## AuGa (Pnma)
r2SCAN results
atomic volume: 17.7 Å³ per atom
experimental value: volume = 17.14 Å³/atom (diffraction)

## SrCu₂GeS₄ (I4̄2m)
r2SCAN results
atomic volume: 20.4 Å³ per atom
experimental value: SrCu2GeS4 (P32): volume = 20.81 Å³/atom (diffraction)

## Li₅Ni₃Mn₂O₁₀ (P1̄)
r²SCAN+U results
atomic volume: 8.5 Å³ per atom

## K₂HgSnS₄ (I4̄2m)
r2SCAN results
atomic volume: 26.0 Å³ per atom

## CuTe₂ (C2/m)
r²SCAN+rVV10 results
atomic volume: 23.9 Å³ per atom

## rhombohedral BiAlO₃ (R3c)
r²SCANh results
atomic volume: 11.1 Å³ per atom

## Ti₂AsTe₂ (R3̄m)
r²SCAN+rVV10 results
atomic volume: 23.0 Å³ per atom

## Zr3N (R-3c)
r2SCAN results
atomic volume: 18.2 Å³ per atom

## NaTcO₄ (P2₁/c)
r²SCAN+rVV10 results
atomic volume: 14.7 Å³ per atom

## ordered Sr₀.₅Ca₀.₅O (R3̄m), no spin
r²SCAN+rVV10 results
atomic volume: 15.3 Å³ per atom

## LuNiC₂ (Amm2)
r2SCAN results
atomic volume: 11.4 Å³ per atom

## Ti₆Si₂B (P6̄2m)
r2SCAN results
atomic volume: 14.6 Å³ per atom
experimental value: volume = 14.86 Å³/atom (diffraction)

## alpha-GeSe (Pnma), no spin
rev-vdW-DF2 results
atomic volume: 23.5 Å³ per atom
experimental value: GeSe (Pnma): volume = 22.91 Å³/atom (diffraction)

## MnTiO₃-II
r²SCAN+U results
atomic volume: 10.8 Å³ per atom
experimental value: MnTiO3 (R-3): volume = 10.89 Å³/atom (diffraction)

## TlZnF3 (Pm-3m)
r2SCAN results
atomic volume: 14.0 Å³ per atom

## KEu₂Cl₇ (P2₁/c)
HSE06 results
atomic volume: 30.5 Å³ per atom